We ran DFT (PBE) on GeO2 in Fm-3m (remark: doubtful) and found that its ρ is 6.207 g/cm3. Experimentally, GeO2 (phase not stated) has a density of 4.25 g/cm³.

When Ni2CuAg in Amm2 is calculated with DFT (PBEsol), the ρ is 9.865 g/cm3, the nearest-neighbor distance averaged over all atoms is 2.491 Å, the lattice constant a is 4.212 Å, the unit cell dimension b is 5.200 Å, the cell parameter along the c axis is 8.879 Å and the Ag-site bond length averaged over the 12 nearest neighbours is 2.599 Å.

We ran DFT (PBEsol) on bcc Mg and found that its ρ is 1.799 g/cm3, its nearest-neighbor distance averaged over all atoms is 3.077 Å, its lattice constant a is 3.553 Å and its Mg-site bond length averaged over the 8 nearest neighbours is 3.077 Å. In experiments on Mg (P63/mmc), the density is 1.74 g/cm³ (cast).

We ran DFT (PBE) on Sc2CdS4 in Fd-3m and found that its ρ is 3.459 g/cm3, its nearest-neighbor distance averaged over all atoms is 2.560 Å, its lattice constant a is 10.83 Å and its Sc-site bond length averaged over the 6 nearest neighbours is 2.596 Å. Experiment gives Sc2CdS4 (Fd-3m) a = 10.733 Å (spinel).

When Cs2ScTa2O8 in P4/mmm is calculated with DFT (PBE), the ρ is 5.835 g/cm3, the nearest-neighbor distance averaged over all atoms is 2.288 Å, the lattice constant a is 3.869 Å, the cell parameter along the c axis is 15.22 Å and the Sc-site bond length averaged over the 12 nearest neighbours is 2.614 Å.

When ilmenite-type MgSnO3 in R-3 is calculated with DFT (PBEsol), the ρ is 5.602 g/cm3, the nearest-neighbor distance averaged over all atoms is 2.041 Å, the lattice constant a is 5.274 Å, the cell parameter along the c axis is 14.10 Å and the Mg-site bond length averaged over the 6 nearest neighbours is 2.129 Å. When MgSnO3 (R-3) is measured, a = 5.25, c = 14.09 Å (ilmenite, X-ray diffraction).

When SiGe in P63/mmc is calculated with DFT (PBEsol), the ρ is 4.756 g/cm3, the nearest-neighbor distance averaged over all atoms is 2.601 Å, the lattice constant a is 3.712 Å, the cell parameter along the c axis is 5.894 Å and the min. NN distance for Si is 2.601 Å.

We ran DFT (PBE) on MgSnP2 in P3m1 and found that its ρ is 3.315 g/cm3, its nearest-neighbor distance averaged over all atoms is 2.507 Å, its lattice constant a is 4.168 Å, its cell parameter along the c axis is 6.826 Å and its P-site bond length averaged over the 4 nearest neighbours is 2.563 Å.

When YScSi in I4/mmm is calculated with DFT (PBE), the ρ is 3.922 g/cm3, the nearest-neighbor distance averaged over all atoms is 2.927 Å, the lattice constant a is 4.221 Å, the cell parameter along the c axis is 15.39 Å and the Si-site bond length averaged over the 9 nearest neighbours is 2.985 Å.

When skippenite (Bi2Se2Te) (+0.8% [11-20] uniaxial strain) is calculated with PBE+D3(BJ), the ρ is 7.818 g/cm3, the nearest-neighbor distance averaged over all atoms is 2.945 Å, the shortest Bi–neighbor distance in the first coordination shell is 2.876 Å and the d_max from Bi to its first coordination shell is 3.224 Å. Experimentally, unstrained Bi2Se2Te (tetradymite structure, R-3m) has a density of 7.94 g/cm³ (from X-ray cell).

When rock-salt SnSb (-1% [001] uniaxial strain) is calculated with r2SCAN meta-GGA, the ρ is 6.953 g/cm3, the nearest-neighbor distance averaged over all atoms is 3.039 Å, the shortest Sb–neighbor distance in the first coordination shell is 3.039 Å, the d_max from Sb to its first coordination shell is 3.074 Å and the mean ε_trans is 0.141 %. In experiments on unstrained SnSb (B1, Fm-3m), the density is 6.94 g/cm³.

When LaSbRu2O6 in R32 is calculated with DFT (PBEsol), the ρ is 7.849 g/cm3, the nearest-neighbor distance averaged over all atoms is 2.080 Å, the lattice constant a is 5.706 Å, the cell parameter along the c axis is 12.58 Å and the Ru-site bond length averaged over the 6 nearest neighbours is 2.032 Å.

When Mn2Sb in P4/nmm is calculated with DFT (PBEsol) (remark: not the ground state), the ρ is 8.239 g/cm3, the nearest-neighbor distance averaged over all atoms is 2.625 Å, the lattice constant a is 3.866 Å, the cell parameter along the c axis is 6.246 Å and the average distance from the Mn site to its first coordination shell is 2.669 Å. Measurements on Mn2Sb (P4/nmm) find a density of 7 g/cm³ and a = 4.1 Å.

When HfCrCN in P3m1 is calculated with DFT (PBEsol), the ρ is 10.69 g/cm3, the nearest-neighbor distance averaged over all atoms is 2.107 Å, the lattice constant a is 2.888 Å, the cell parameter along the c axis is 5.517 Å and the Cr-site bond length averaged over the 6 nearest neighbours is 2.061 Å.

We ran DFT (PBE) on PdPt3Ge2Si2 in Pm and found that its ρ is 11.53 g/cm3, its nearest-neighbor distance averaged over all atoms is 2.470 Å, its lattice constant a is 5.728 Å, its unit cell dimension b is 3.658 Å, its cell parameter along the c axis is 6.140 Å and its lattice parameter β (conventional cell) is 90.17 °.

We ran r2SCAN meta-GGA on L12 TiPt3 (under biaxial strain of -1.2% in the (001) plane) and found that its ρ is 17.59 g/cm3, its nearest-neighbor distance averaged over all atoms is 2.742 Å, its shortest Ti–neighbor distance in the first coordination shell is 2.742 Å, its d_max from Ti to its first coordination shell is 2.776 Å and its relative change in the (001) interplanar spacing is 1.268 %.

We ran DFT (PBEsol) on MoWO5 in I4mm and found that its ρ is 4.845 g/cm3, its nearest-neighbor distance averaged over all atoms is 1.869 Å, its lattice constant a is 5.223 Å, its cell parameter along the c axis is 9.039 Å and its Mo-site bond length averaged over the 5 nearest neighbours is 1.888 Å.

We ran DFT (PBEsol) on InAlSb2 in P-6m2 and found that its ρ is 5.204 g/cm3, its nearest-neighbor distance averaged over all atoms is 2.805 Å, its lattice constant a is 4.858 Å, its cell parameter along the c axis is 6.016 Å and its Sb-site bond length averaged over the 5 nearest neighbours is 2.886 Å.

When BaTiS3 in P63/mmc is calculated with DFT (PBEsol), the ρ is 4.281 g/cm3, the nearest-neighbor distance averaged over all atoms is 2.591 Å, the lattice constant a is 6.637 Å, the cell parameter along the c axis is 5.722 Å and the Ti-site bond length averaged over the 6 nearest neighbours is 2.410 Å. Experimentally, BaTiS3 (P63/mmc) has a = 6.756, c = 5.798 Å (diffraction).

We ran DFT (PBEsol) on Cs2AgSbCl6 double perovskite in Fm-3m (-1% biaxial strain in the (110) plane) and found that its ρ is 4.023 g/cm3, its nearest-neighbor distance averaged over all atoms is 2.838 Å, its shortest Cs–neighbor distance in the first coordination shell is 3.698 Å, its d_max from Cs to its first coordination shell is 3.778 Å and its relative change in the (110) interplanar spacing is 1.128 %.

We ran DFT (PBE) on NaVS2 in P-3m1 and found that its ρ is 3.124 g/cm3, its nearest-neighbor distance averaged over all atoms is 2.561 Å, its lattice constant a is 3.564 Å, its cell parameter along the c axis is 6.672 Å and its Na-site bond length averaged over the 6 nearest neighbours is 2.858 Å.

We ran DFT (PBE) on Ca2AgGe in P4/mmm and found that its ρ is 4.403 g/cm3, its nearest-neighbor distance averaged over all atoms is 3.173 Å, its lattice constant a is 5.245 Å, its cell parameter along the c axis is 3.573 Å and its Ag-site bond length averaged over the 10 nearest neighbours is 3.253 Å.

When SnGeO4 in P-421m is calculated with DFT (PBEsol), the ρ is 6.554 g/cm3, the nearest-neighbor distance averaged over all atoms is 1.927 Å, the lattice constant a is 4.599 Å, the cell parameter along the c axis is 6.117 Å and the Sn-site bond length averaged over the 6 nearest neighbours is 2.053 Å.

When TaWCN in R3m is calculated with DFT-LDA, the ρ is 15.42 g/cm3, the nearest-neighbor distance averaged over all atoms is 2.129 Å, the lattice constant a is 3.106 Å, the cell parameter along the c axis is 15.11 Å and the W-site bond length averaged over the 6 nearest neighbours is 2.207 Å.